With DFT-r2SCAN, we obtain for Zn2Sn3Ta2O13 [P-1, #2] an E_f of -2.22 eV atom⁻¹.
With PET-MAD, by classical dynamics at 300 K, we obtain for rock-salt yttrium antimonide (temperature: 800) an α_L(300 K) from MD with a universal MLIP of 11.8 ×10⁻⁶ K⁻¹.
With DFT-r2SCAN, we obtain for the (0001) surface of HfTiNbSnB5 [P-6m2] a work function φ of 5.10 eV.
With DFT-r2SCAN, we obtain for iron (Fe) [Cm, #8] a net magnetic moment μ of 2.69 Bohr magnetons per atom. Measurements on Fe (Im-3m) find a saturation moment per atom of 2.22 μB (from saturation magnetisation).
With DFT-r2SCAN, we obtain for FeRuIrGe [F-43m] a ρ_calc of 12.95 g/cc, a decomposition energy (negative if stable) of 44 meV per atom, an atomization energy per atom of 5.70 eV atom⁻¹ and a density of states at the Fermi level of 0.54 per eV per atom.
Calculations on MgZn2-type KAu2 with DFT-r2SCAN yield a V/N of 22.8 Å3/atom. Experiment gives it a volume of 22.34 Å³/atom (diffraction).
With DFT-r2SCAN, we obtain for the YGa2(10-12) surface [P6/mmm, #191] a work function φ of 3.54 eV.
With derived from HSE06, and from the study of doping limits (r2SCAN, against HSE06's band edges), we obtain for ZnGaON [Pmn21] a Fermi energy range ΔE_F between the two doping limits of 1.21 eV.